First-principles data

We ran a hybrid's calculation of manganese's light (HSE06 ΔSCF on r2SCAN+U's structure, scaled to measurement) on orthorhombic AgMg2GaS4 (space group Pmn2_1) and found that its emission energy E_em of Mn²⁺ is 2.104 eV.